Al$_{2}$Se$_{2}$S [P1] / PBEsol (remark: doubtful: it relaxed to a cell whose proportions differ from the given one's by over 8%) / directionally averaged hole effective mass (harmonic mean) 0.947 m_e / energy relative to the composition-weighted average of Al$_{2}$S$_{3}$ and Al$_{2}$Se$_{3}$ in their Imm2 forms 4.664 meV/atom
Nb$_{10}$Mo [C2/m] / r2SCAN / lattice parameter a 13.47 Å / unit-cell edge length b 4.644 Å / lattice constant c 7.194 Å / density 8.715 g/cm³ / average nearest-neighbor distance ⟨d$_{NN}$⟩ 2.801 Å / angle between the a and c axes of the conventional cell 119.8 degrees
ordered Mg$_{0.5}$Zn$_{1.5}$BiSbN$_{4}$ [P1] / LDA (remark: doubtful: it includes the strain energy of another functional's geometry) / energy relative to the composition-weighted average of Mg$_{2}$BiSbN$_{4}$ and Zn$_{2}$BiSbN$_{4}$ in their Pmn21 forms 2.306 meV/atom
niobium ditelluride [Cm] / r²SCAN+D3(BJ) / cell volume per atom 26.9 A^3/atom [observed: NbTe2 (C2/m): volume 26.20 Å³/atom (diffraction)]
(010) InAl$_{2}$N$_{3}$ surface [Imm2], 14.6 Å film / TM / surface energy γ 2.44 J/m2
(100) trirutile nickel tantalate surface, 9.5 Å film / r2SCAN / surface energy γ 1.35 J/m2
VNb$_{2}$TaC$_{4}$ [P4/mmm], Hf$_\text{Nb}$ defect, 1 in 8 / HSE06 (remark: doubtful: it includes the strain energy of another functional's geometry) / energy of substitution -0.68 eV
Bi2O2BrI, neutral I-on-Br antisite in a sheet, 24-atom cell, from the pure elements / SOGGA (remark: doubtful: it includes the strain energy of another functional's geometry) / E$_{form}$ 0.35 eV
Ca2BiF [P21/c], (001) surface, 10.3 Å film / HSE06 / surface energy γ 0.32 J/m2
(001) RhNi$_{4}$ surface [I4/mmm], 8.7 Å film / r2SCAN / magnetic moment 0.80 μB/atom
CaMnFeGe$_{2}$ [I-4m2], neutral H$_\text{i}$ defect, 25-atom cell, from the pure elements / PBEsol / E$_{form}$ 0.04 eV
Hf$_{2}$ZrSeTe$_{5}$ [P3m1], Bi$_\text{Hf}$ defect (next to 6 Te), 1 in 8 / SOGGA (remark: doubtful: it includes the strain energy of another functional's geometry) / energy of substitution 2.84 eV